Formula, Space group, Case, Theory, Remark, E_form [eV/atom], experimental value
Ba2CdAs2 (barium cadmium arsenide), #36, -, DFT (PBEsol), -, -0.97, -
CuGaS2, P4/mmm, -, PBE+D3(BJ), -, -0.44, -
Pb2HfZrO6, I4/m, -, DFT (PBE), -, -2.53, -
Pd3NiSi4 (palladium nickel silicide), #146, -, MACE-MPA-0 (machine-learned potential), -, -0.39, -
MoSSe, #187, -, MACE-MPA-0 (machine-learned potential), doubtful: it includes the strain energy of another functional's geometry, -0.73, -
KSn2AsBr2, P-6m2, -, PET-MAD-S 1.6 (machine-learned potential), -, -0.85, -
rhombohedral Al4C3, #166, -, MS2, doubtful: it includes the strain energy of another functional's geometry, -0.20, "formation enthalpy = -209 kJ/mol, or -0.309 eV/atom (298 K)"
Rh-Co compound RhCo, #187, -, MACE-MPA-0 (machine-learned potential), -, 0.05, -
MgZnO2, Pmn21, -, DFT (PBE), -, -2.04, -
Sc-Y-Zn-In compound ScY2Zn8In, #25, -, PET-MAD-S 1.6 (machine-learned potential), -, -0.39, -
Li2Al2Se3Te, C2, -, PET-MAD-S 1.6+D3(BJ) (machine-learned potential), -, -1.15, -
LaLuSc2O6 (lanthanum lutetium scandium oxide), #121, -, r2SCAN meta-GGA, -, -3.69, -
SbCoS3, #99, -, rev-vdW-DF2, -, -0.24, -
Ga2GeSiO7, Cm, -, DFT (PBEsol), -, -2.09, -
fluorite-type RuO2, -, -, WC, doubtful: it includes the strain energy of another functional's geometry, -0.94, "RuO2 (P42/mnm): formation enthalpy = -305.1 kJ/mol (298 K, Kubaschewski thermochemical tables)"
HgZnS2, P63mc, -, DFT-LDA, -, -0.51, -
Zr2HfCN2, P3m1, -, MACE-MPA-0 (machine-learned potential), -, -1.53, -
Nb-W-Al compound NbWAl10, #148, -, PET-OMAD-S (machine-learned potential), -, -0.20, -
TaTiSiGe, #47, -, rev-vdW-DF2, -, -0.31, -
MoSeTe, -, nanosheet, PET-OMat-S (machine-learned potential), -, -0.38, -
GaYN2 (gallium yttrium nitride), #156, -, r2SCAN meta-GGA, -, -0.98, -
ZnWO3 (zinc tungsten oxide), #167, -, DFT (PBEsol), -, -1.59, -
ordered InP0.5As0.5, #6, -, DFT (PBE), -, -0.25, -
BaCdOS, Cmcm, -, r2SCAN meta-GGA, -, -1.85, -
TiSiO4, #14, -, r2SCAN meta-GGA, -, -3.07, -
HfZr2VN4 (hafnium zirconium vanadium nitride), #25, -, DFT-LDA, doubtful: it includes the strain energy of another functional's geometry, -1.88, -
InGa3Te4, P3m1, -, PBE+D3(BJ), -, -0.29, -
Ga5AlAs6 (gallium aluminum arsenide), #25, -, DFT (PBEsol), -, -0.33, -
FeB4 (iron boride), #58, -, PET-OMat-S (machine-learned potential), -, -0.18, -
HfSi4C3Ge2, #119, -, DFT (PBE), -, 0.18, -
Pb2Si2Se3Te3, Cm, -, DFT-LDA, -, -0.15, -
HfZrTi2O8, P422, -, DFT (PBEsol), doubtful: it includes the strain energy of another functional's geometry, -3.30, -